formula; symmetry; method; atomic volume [Å³/atom]; measured
Mg3B2O2; R-3m, No. 166; DFT (PBE); 10; -
LaBiO2Cl2; P21/m, No. 11; r2SCANh; 19; -
Mn2SiTe4; Pccm, No. 49; r2SCAN+rVV10; 31; -
Ba3SrCuO5; Pmmn, No. 59; r2SCAN meta-GGA; 18; -
RbLiBr2; Cmcm; r2SCAN meta-GGA; 32; volume 31.56 Å³/atom (diffraction)
Fe4B; P21/c, No. 14; r2SCAN meta-GGA; 10; -
GdRh3Se; Pm-3m; r2SCAN meta-GGA; 19; -
LiMnF4; I41md; r2SCAN+U; 11; -
B2 HfRu; Pm-3m, No. 221; r2SCAN meta-GGA; 17; volume 16.90 Å³/atom (diffraction)
NaMnHO; Cc, No. 9; r2SCAN meta-GGA; 12; -
samarium oxychloride (SmOCl); R-3m, No. 166; r2SCAN+rVV10; 20; SmOCl (P4/nmm): volume 17.76 Å³/atom (diffraction)
lithium gallium telluride (LiGaTe2); P41212, No. 92; r2SCAN+D4; 31; -